As measured, TiO2 (I41/amd) has a band gap of 3.2 eV (anatase). HSE06 gives anatase (TiO$_{2}$) a computed E$_{g}$ of 3.6 eV.
r²SCAN gives the thallium ruthenium oxide TlRuO$_{4}$ (P1) (remark: the magnetic order is undecided) a highest magnetic moment on any atom of 1.35 μ_B, a magnetic polarization J of 0.06 T, a magnitude of the spin polarisation P at the Fermi energy of 32 % and a min(E$_{non}$-FM) − E$_{FM}$ of -77 meV per magnetic atom.
r²SCAN predicts that ScPdB (Pmmm) has a bulk elastic modulus of 154 GPa.
the calculation of magnetocrystalline anisotropy (cubic symmetry alone, to second order) predicts that alpha′-CoFe has a K (self-consistent r2SCAN+SOC) of 0.00 MJ/m³, a self-consistent r2SCAN magnetic anisotropy energy per magnetic atom of 0.000 meV, a self-consistent anisotropy field B$_{a}$ at the r2SCAN level of 0.0 T, an upper bound on (BH)_max from self-consistent r2SCAN of 0 kJ/m³ and a self-consistent magnetic hardness factor κ at the r2SCAN level of 0.00.
r2SCAN+U gives RhVOF4 (Cc) a crystallographic density D$_{x}$ of 5.02 g/cc, an energy relative to competing phases of 26 meV/atom and a total density of states (TDOS) at E$_{F}$ of 0.09 per eV per atom.
r²SCAN gives intermetallic TiMn$_{2}$Rh (Cmcm) a highest magnetic moment on any atom of 3.63 μ_B, a magnetic polarization J of 0.00 T, a magnitude of the spin polarisation P at the Fermi energy of 0.00 % and a min(E$_{non}$-FM) − E$_{FM}$ of -77 meV per magnetic atom.
the RPA on formation and cohesion (on r2SCAN's orbitals) predicts that rocksaline MoMgN$_{2}$ has a RPA-calculated E$_{form}$ of -0.96 eV/atom and a RPA cohesive energy of 5.27 eV/atom.
r2SCAN+U predicts that CuMnSbO4F2 (Pna21) has a crystallographic density D$_{x}$ of 5.68 g/cc and an energy relative to competing phases of 50 meV/atom.
r²SCAN predicts that Co2PdTe2 (I4/mmm) (remark: the magnetic order is undecided) has a magnetic moment of 0.0 Bohr magnetons per atom.
r²SCAN predicts that MoNiRbO$_{4}$F (C2/c) has a highest magnetic moment on any atom of 1.66 μ_B, a magnetic polarization J of 0.00 T and a min(E$_{non}$-FM) − E$_{FM}$ of -46.7 meV per magnetic atom.
r2SCAN+rVV10 gives Ca2SnI3 (P-3m1) a modulus of rigidity of 10 GPa and a Young's modulus of 25 GPa.
PBEsol+DMFT at 600 K gives the titanium vanadium nitride Ti$_{7}$V$_{6}$N$_{12}$ (R$\bar{3}$) (double counting: following, bands: pbesol, kelvin: 600) a relative DMFT spectral weight of the magnetic ions at the poorer gap edge (taken as 0 for no gap or a gap set by a wide band) of 0.00 %.
r²SCAN predicts that the barium calcium oxide BaCa$_{2}$O$_{3}$ (P2$_{1}$/m) has a magnetic moment of 0.0 Bohr magnetons per atom.
r2SCAN+U gives MnSr$_{3}$AsF$_{5}$ (R$\bar{3}$m) an E$_{form}$ of -3.4 eV/atom.
r²SCAN predicts that the cesium lithium germanide Cs$_{3}$LiGe$_{4}$ (Pnma) has a crystallographic density D$_{x}$ of 4.05 g/cc, an energy relative to competing phases of -26 meV/atom and a cohesive energy of the solid of 2.73 eV/atom.
TASK predicts that the calcium tin sulfide Ca$_{2}$SnS$_{4}$ (P$\bar{4}$) has a computed E$_{g}$^dir − E$_{g}$ (TASK) of 0.00 eV.